Simulation summary

fcc Ca (under 1 GPa) was studied in DFT (PBE), where its atomic volume equals 40.0 A^3/atom. Measurements on Ca (Fm-3m) at ambient pressure find a volume of 43.34 Å³/atom (diffraction).

Fe2GaP (P21, monoclinic) (+4.5% biaxial strain parallel to (001), zero out-of-plane strain) was studied in DFT (PBEsol), where its average nearest-neighbor distance equals 2.267 Å, its d_min(Ga–first shell) equals 2.424 Å and its largest Ga–ligand distance in the first coordination shell equals 2.937 Å.

A nanosheet of C (uniaxially strained in-plane by +1%, normal to a shortest lattice vector, remaining dimensions unchanged) was studied in AIREBO (force field), where its elastic strain energy equals 2.578 meV per atom and its uniaxial stress as force per unit width (positive for tension) equals 3.281 N/m.

BaSrZrPbO6 (Pmm2, orthorhombic) was studied in DFT (PBE), where its atomic volume equals 15.4 A^3/atom.

Within DFT (r2SCAN), TaNbWC3 (P3m1, trigonal) is found to have an electronic DOS in a window of about ±0.2 eV centered on the Fermi energy of 0.398 states/eV per atom.

WMo3S3Te5 (Pm, monoclinic) (under 2 GPa) was studied in rev-vdW-DF2, where its conduction-band effective mass equals 0.55 m_0.

Within DFT (r2SCAN), GaSc3N4 (P-43m, cubic) is found to have an atomic volume of 13.7 A^3/atom.

Within AM05, TiNb5W2C4 (Pm, monoclinic) (uniaxial [001] strain of +1.6%) is found to have an electronic DOS in a window of about ±0.4 eV centered on the Fermi energy of 0.431 states/eV per atom, an elastic strain energy of 3.771 meV per atom and a uniaxial stress σ (positive in tension) of 5.856 GPa.

cubic CrN was studied in DFT (PBE) (remark: not the ground state), where its total magnetic moment per atom equals 1.01 Bohr magnetons per atom.

Within PET-OMat-S (machine-learned potential), In2GaSb3 (I-4m2, tetragonal) is found to have a c44 of 26.62 GPa, a ν (Hill average) of 0.277, an empirical Vickers hardness estimate of 2.932 GPa, a speed of sound (longitudinal, polycrystalline) of 3.428 km s⁻¹, a S-wave velocity of the polycrystalline material of 1.903 km s⁻¹ and a Debye characteristic temperature from elastic data of 194.2 K.

Within PBE+D3(BJ), a nanosheet of Mo3SnTe8 is found to have a unit-cell edge length a of 3.503 Å, a b-axis length of 6.259 Å, an average nearest-neighbor distance of 2.778 Å and a geometric thickness (center to center of the outermost atoms) of 11.30 Å.

Within DFT (PBE), BaPb2Sn3O9 (P4/mmm, tetragonal) (+3% equibiaxial strain in (001)) is found to have an out-of-plane strain normal to (001) of -1.762 %.

Within DFT (LDA), Si5C4Ge (P3m1, trigonal) (under 4 GPa) is found to have an electronic DOS in a window of about ±0.2 eV centered on the Fermi energy of 0.194 states/eV per atom.

In7AlN8 (P-42m) was studied in hybrid DFT (HSE06), where its calculated band gap equals 0.96 eV.

galena (PbS) (Fm-3m, cubic) (uniaxial [001] strain of +0.8%) was studied in PET-MAD-S 1.6 (machine-learned potential), where its elastic strain energy equals 0.624 meV per atom and its uniaxial stress σ (positive in tension) equals 0.939 GPa.

Mo3NbS8 (P-6m2) was studied in r2SCAN+D3(BJ), where its atomic volume equals 18.2 A^3/atom.

Within MACE-MPA-0 (machine-learned potential), Mn2ReCSn (P4/mmm, tetragonal) (+0.5% equibiaxial strain in (001)) is found to have an atomic volume of 12.9 A^3/atom.

Within SevenNet-l3i5 (machine-learned potential), SrAl2HfO6 (I-42m, tetragonal) (remark: without LO-TO splitting) is found to have a top zone-centre optical mode of 729 cm-1.

HgSnCO (R3m, rhombohedral) (applied [1-100]–[0001] shear of +1.8%) was studied in DFT (r2SCAN) (remark: without LO-TO splitting), where its top zone-centre optical mode equals 602 cm-1.

delta-TiCu was studied in MACE-MPA-0 (machine-learned potential), where its atomic volume equals 14.4 A^3/atom. As measured, TiCu (P4/mmm) has a volume of 14.08 Å³/atom (diffraction).

Within DFT (PBE), NaLiTi4O6 (P-3m1, trigonal) is found to have an atomic volume of 10.0 A^3/atom.

A nanosheet of CrI3 was studied in HSEsol, where its largest on-site spin moment equals 3.156 μ_B.

Within DFT (PBEsol), In2GaAs3 (I-4m2, tetragonal) (+3% equibiaxial strain in (001)) is found to have a calculated band gap of 0.00 eV.

WMoS2Se2 (P3m1) (+1% biaxial strain in the (0001) plane) was studied in CHGNet 0.3.0+D3(BJ) (machine-learned potential), where its atomic volume equals 18.9 A^3/atom.

A nanosheet of PtS2 was studied in DFT (r2SCAN), where its ionisation energy equals 6.66 eV.

A sheet of SnCdO2 was studied in DFT (r2SCAN) (remark: doubtful), where its ionisation energy equals 3.56 eV.

LaSc2FeO6 (R3, rhombohedral) was studied in PET-OMat-S (machine-learned potential), where its c44 equals 55.84 GPa, its ν (Hill average) equals 0.319, its speed of sound (longitudinal, polycrystalline) equals 6.719 km s⁻¹, its S-wave velocity of the polycrystalline material equals 3.463 km s⁻¹ and its Debye characteristic temperature from elastic data equals 494.8 K.

Within HSE06@PBE, InGa4N5 (Imm2, orthorhombic) is found to have a calculated minimum direct band gap of 1.944 eV. Measurements on In0.20Ga0.80N (alloy, P63mc) find a band gap of 2.4 eV (film, 298 K, n-type, corrected for Fermi energy using interpolated electron mass, resonant Raman scattering).

ZrO2 (P42/nmc) was studied in DFT (PBEsol) (remark: without LO-TO splitting), where its top zone-centre optical mode equals 641 cm-1. Measurements on it find a highest zone-centre phonon of 648 cm⁻¹ (tetragonal, powder, Raman spectroscopy).

Within DFT (PBEsol), rutile TiO2 (P42/mnm, tetragonal) (under 2.5 GPa) is found to have an atomic volume of 10.3 A^3/atom. In experiments on TiO2 (P42/mnm) at ambient pressure, the volume is 10.41 Å³/atom (diffraction).

Within DFT (r2SCAN), Nb (Im-3m) (remark: doubtful: it includes the strain energy of another functional's geometry) is found to have a relative energy E_rel (reference: P6/mmm structure) of -190.3 meV per atom.

Within PBE+D3(BJ), CaFCl (P63/mmc, hexagonal) (-1% equibiaxial strain in (11-20)) is found to have a calculated band gap of 5.67 eV.